| crystal | symmetry | case | method | remark | computed energy gap [eV] | observed |
|---|---|---|---|---|---|---|
| KNa2SbO4 | I-42m | on the lattice of RbNa2SbO4 | PBEsol | - | 2.61 | - |
| rhombohedral Al5Bi2AsSb2 | R3m, #160 | - | evGW0@r2SCAN | - | 0.77 | - |
| orthorhombic BaCaCu4Si4 | Cmmm, #65 | in the BaCaAu4Si4 lattice | rMS-RPBEl | - | 0.00 | - |
| Na2Mg2PSb | P4mm | - | GW (G0W0@HSE06) | - | 1.95 | - |
| KPt2As2 | I4/mmm | on the lattice of KCo2As2 | HSE06 | - | 0.00 | - |
| ZnRhF6 | R-3 | +2.4% biaxial strain in the (0001) plane, other dimensions held | HSE06 | - | 2.19 | - |
| tetragonal Tl2CdZnF6 | P4/mmm, #123 | external pressure of 8 GPa | PBEsol+U | - | 3.30 | - |
| orthorhombic GaAl2N3 | Imm2, #44 | - | DD-RSH-CAM | - | 5.36 | GaAl2N3 (alloy, P63mc): band gap = 4.87 eV (film, optical transmittance and reflectance) |
| Mo3PdSe8 | R-3 | - | HSE06 | - | 0.00 | - |
| TiIr | Pnma | - | SOGGA11 | doubtful: it relaxed to a cell whose proportions differ from the given one's by over 8% | 0.00 | TiIr (phase not stated): band gap = 0 eV (a metal, no gap) |
| Sn3P4 | P-43m | - | GW (G0W0@HSE06) | - | 1.64 | - |
| orthorhombic Ni5Al3 | Cmmm, #65 | (010) in-plane biaxial strain of +2% | r2SCAN | - | 0.00 | - |
| cubic HfRuIrGa | F-43m, #216 | in the TiRuIrGa lattice | LDA | - | 0.00 | - |
| beta′-molybdic anhydride | - | (001) in-plane biaxial strain of +1% | PBEsol | - | 1.22 | unstrained MoO3 (Pnma): band gap = 2.9 eV (crystalline) |
| KSbSe2 | C2/c | on the lattice of KSbS2 | DSH | - | 1.82 | - |
| Cu2ZnSiS4 | Pc | - | HSE06 | - | 3.09 | Cu2ZnSiS4 (orthorhombic, wurtzite-derived, Pmn21): band gap = 2.94 eV |
| rhombohedral BaPbI | R-3m, #166 | - | HSEsol | - | 0.00 | - |
| triclinic CdSc2SeTe3 | P1, #1 | - | revM06 | - | 3.67 | - |
| monoclinic Sr2SnPbBr8 | C2/m, #12 | - | M06-HF | - | 8.04 | - |
| trigonal Tl3Ga3S3Te2Se | P31m, #157 | - | rev-vdW-DF2 | - | 0.00 | - |
| monoclinic Li2Zn2AsP | Cm, #8 | uniaxial [100] strain of -1.2% | rev-vdW-DF2 | - | 0.88 | - |
| rhombohedral BaBiO3 | R-3 | +2.25% biaxial strain in the (11-20) plane, other dimensions held | HSE06 | doubtful: the cells may differ in a second way, such as a distortion that only some of them made, so their differences needn't come from the stated change | 0.90 | - |
| monoclinic Cd2Si2PSbAs2 | C2, #5 | uniaxial [010] strain of +1% | r2SCAN+D4+SOC | - | 0.89 | - |
| cubic Nb2MoAu | Fm-3m, #225 | - | HSE06 | - | 0.00 | - |